{"formula": "Au2Br3", "sg": "R-3c", "xc": "GGA-PBE", "mean atomic volume [Å^3/atom]": 27.1}
{"formula": "Pd", "sg": "Fm-3m", "xc": "GFN1-xTB (tight binding)", "mean atomic volume [Å^3/atom]": 15.8, "measured": "volume = 14.75 Å³/atom (diffraction)"}
{"formula": "zinc-blende CdS", "sg": "F-43m", "case": "-1% uniaxial strain along [111]", "xc": "SevenNet-l3i5 (machine-learned potential)", "mean atomic volume [Å^3/atom]": 26.1, "measured": "unstrained CdS (F-43m): volume = 24.81 Å³/atom (diffraction)"}
{"formula": "AlIn3N4", "sg": "P3m1", "xc": "GFN1-xTB (tight binding)", "mean atomic volume [Å^3/atom]": 16.1}
{"formula": "wurtzite OZn", "sg": "P6_3mc", "case": "at 5 GPa", "xc": "PET-OMAD-S (machine-learned potential)", "mean atomic volume [Å^3/atom]": 11.4, "measured": "OZn (P63mc) at ambient pressure: volume = 11.90 Å³/atom (293 K, diffraction)"}
{"formula": "Hf3N8Si3", "sg": "C2", "xc": "r²SCAN", "mean atomic volume [Å^3/atom]": 11.6}
{"formula": "Mo3SnS8", "sg": "Pmm2", "case": "+2.4% biaxial strain in the (010) plane", "xc": "PBE+D3(BJ)", "mean atomic volume [Å^3/atom]": 19.2}
{"formula": "CaF2-type CoSi2", "case": "+1% biaxial strain in the (001) plane", "xc": "MACE-MPA-0 (machine-learned potential)", "mean atomic volume [Å^3/atom]": 13.0, "measured": "unstrained CoSi2 (Fm-3m): volume = 12.87 Å³/atom (diffraction)"}
{"formula": "Mo3N4Ti", "sg": "C2/m", "xc": "GGA-PBEsol", "mean atomic volume [Å^3/atom]": 9.7}
{"formula": "Cs2O13V6", "sg": "C2/m", "xc": "PBE+U", "mean atomic volume [Å^3/atom]": 13.7}
{"formula": "C4NbTaW2", "sg": "P2/m", "case": "+1% biaxial strain in the (100) plane", "xc": "r²SCAN", "mean atomic volume [Å^3/atom]": 10.9}
{"formula": "Sb2Te3", "sg": "R-3m", "xc": "PBEsol+D3(BJ)", "mean atomic volume [Å^3/atom]": 30.6, "measured": "volume = 31.24 Å³/atom (diffraction)"}
{"formula": "In2GaAlO6", "sg": "R3", "case": "-0.75% uniaxial strain along [1-100]", "xc": "MACE-MPA-0 (machine-learned potential)", "mean atomic volume [Å^3/atom]": 11.0}
{"formula": "InMn2NaTe4", "sg": "I-42m", "xc": "PBE+U", "mean atomic volume [Å^3/atom]": 36.4}
{"formula": "CdHgSeTe", "sg": "P3m1", "xc": "Stillinger-Weber (force field)", "mean atomic volume [Å^3/atom]": 30.7}
{"formula": "OPtS", "sg": "P4/nmm", "xc": "r²SCAN", "mean atomic volume [Å^3/atom]": 12.7}